PBEsol predicts that wurtzite InP [P63mc, #186] ([0001], [1-100] shear strain component = +2.25%) has a m_e* of 0.05 mₑ. In the lab, InP (P63mc) shows an electron mass of 0.078 m_e (nanostructure, along c, magneto-photoluminescence up to 29 T).